compound	space group	system	experiment	method	volume per atom [Å3/atom]
ordered Hf0.25Zr0.5Ti0.25O2	I-4	biaxially strained by +1.5% in the (110) plane	-	SevenNet-l3i5 (machine-learned potential)	11.4
HfW2N3	P2/m	at 2.5 GPa	-	GGA-PBE	10.7
HfVSe4	P2/m	+1.5% biaxial strain in the (100) plane	-	PBE+D3(BJ)	21.9
ordered WS1.75Te0.25	Cm	-1.6% [100] uniaxial strain	-	GFN1-xTB (tight binding)	17.3
NbMnSi	P-62m	-	volume 14.07 Å³/atom (diffraction)	GGA-PBEsol	13.4
disilicon dinitride oxide (Si2N2O)	Cmc2_1	+2.4% [010] uniaxial strain	unstrained Si2N2O (Cmc21): volume 11.81 Å³/atom (diffraction)	GGA-PBE	12.4
SrCo2V2O8	R-3	-	-	PBE+U	12.7
TiF2Br2	Cmmm	-	-	PET-MAD-S 1.6+D3(BJ) (machine-learned potential)	24.3